According to DFT (LDA), tetragonal YSi2TaO8 in I-4 has a volume of 9.6 Å³ per atom.

At the PBE0@PBE level, trigonal ordered W0.5Mo0.5Se1.5S0.5 in P3m1 shows a calculated band gap of 1.80 eV.

Experiment gives InSb (F-43m) an ionisation energy of 4.8 eV (photoemission threshold). According to hybrid DFT (HSE06), wurtzite InSb(10-10) (slab thickness = 16.1 Å) has an ionization energy of 4.88 eV.

When W0.5Mo0.5Se2 (monolayer, P63/mmc) is measured, the optical gap is 1.57 eV (monolayer, 300 K, photoluminescence). At the GLLB-SC level, an ultrathin sheet of orthorhombic ordered W0.5Mo0.5Se2 in Pmmn (1 monolayer) shows a calculated band gap of 2.12 eV.